h-BN (space group P63/mmc)
functional: DFT-LDA
volume: 8.8 Å³/atom
expt.: volume 9.04 Å³/atom (diffraction)